Formula	Space group	Case	Theory	Remark	Result	experiment
B2 BeCu	-	-	HSE	doubtful: it includes the strain energy of another functional's geometry	energy of formation -0.06 eV/atom	-
RhSn2	I4/mcm	-	PET-OMat-S (machine-learned potential)	-	volume 20.2 Å³/atom	volume = 19.25 Å³/atom (diffraction)
Ca2SiO4	No. 15	(001) surface plane, 8.9 Å film	HSE	-	electron affinity 2.08 eV	-
Cs2Au2I5Br	No. 42	-	r²SCAN	-	density 5.510 g/cm³; mean distance to the nearest neighbour 2.930 Å; mean distance from Br to its nearest neighbour 2.466 Å; mean distance from I to its nearest neighbour 2.671 Å	-
Y5CuGa4	P4/mmm	(110) surface, 4.9 Å film	r²SCAN	-	density of states within about 0.2 eV of the Fermi level 0.847 states/eV per atom	-
Sr2SiO4	No. 11	(110) surface plane, 7.7 Å film	r2SCAN+D3(BJ)	-	electron affinity 0.72 eV	-
rutile GeO2	P42/mnm	Te substituting for Ge, 1 in 8	r2SCAN+rVV10	-	calculated widest gap near the Fermi level 0.952 eV; calculated gap between filled and empty levels 0.952 eV	undoped GeO2 (rutile, P42/mnm): band gap = 4.68 eV (10 K, optical absorption)
MgSnSi2O6	No. 15	(001) surface plane, 5.1 Å film	LDA	-	electron affinity 2.66 eV	-